| Compound | Symmetry | System | experimental value | Functional | Remark | Result |
|---|---|---|---|---|---|---|
| HfMoN$_{2}$ | P$\bar{6}$m2 | - | - | r2SCAN meta-GGA | - | heat of formation -1.0 eV/atom |
| B2 ruthenium aluminide | Pm$\bar{3}$m | under an applied pressure of 6 GPa | - | WC+SOC | - | DOS near E$_{F}$ (about ±0.2 eV) 0.736 states/eV per atom; average electron speed at the Fermi level 5.803 10⁵ m/s |
| TaNbMo | I4mm | - | - | SevenNet-0 (machine-learned potential) | - | atomic volume 17 Å3/atom |
| ordered Mg$_{0.5}$Hg$_{0.5}$S | P$\bar{4}$m2 | ε$_{biax}$ = +1% in the (001) plane | - | DFT (PBEsol) | - | perpendicular strain ε$_{⊥}$ along the (001) normal -1.611 % |
| CuAu-ordered Ga$_{0.5}$Al$_{0.5}$As | P$\bar{4}$m2 | - | - | DFT (PBEsol) | - | calculated direct gap E$_{g}$,dir 1.003 eV |
| LaNi2P2 | I4/mmm | - | - | AM05 | - | heat of formation -1.1 eV/atom |
| α-aluminum | - | - | resistivity 2.8 μΩ cm (293 K) | r2SCAN meta-GGA | - | resistivity ρ at 300 K 2 μΩ cm |
| CaPt$_{5}$ | P6/mmm | - | - | r2SCAN meta-GGA | doubtful | resistivity ρ at 300 K 17 μΩ cm |
| ordered AlP$_{0.5}$As$_{0.5}$ | P$\bar{4}$m2 | ε$_{biax}$ = -1% in the (001) plane | - | DFT (PBE) | - | atomic volume 22 Å3/atom |
| cassiterite (tin dioxide) | - | ε$_{biax}$ = +3% in the (001) plane | unstrained SnO2 (P42/mnm): electron mass 0.3 m_e (density-of-states) | AM05 | - | conduction-band effective mass 0.19 mₑ |
| alpha-lithium aluminate | - | ε$_{biax}$ = +1.6% in the (11$\bar{2}$0) plane | - | DFT (PBEsol) | - | bulk modulus B$_{0}$ 132 GPa |
| fcc iridium | Fm$\bar{3}$m | uniaxially strained by +2.4% along [001] | Ir (Fm-3m): product of resistivity and mean free path 3.8 10⁻¹⁶ Ω m² (film, 295 K, by Fuchs' model, Fuchs-Sondheimer fit of resistivity against thickness) | DFT (PBEsol) | - | DOS near E$_{F}$ (about ±0.2 eV) 0.914 states/eV per atom; average electron speed at the Fermi level 7.913 10⁵ m/s; isotropically averaged Drude plasma energy 10.58 eV; bare in-plane plasma frequency ω$_{p}$,ab 10.53 eV; ħω_p,c 10.70 eV; product of resistivity and electron mean free path, averaged over directions 3.716 10⁻¹⁶ Ω m² |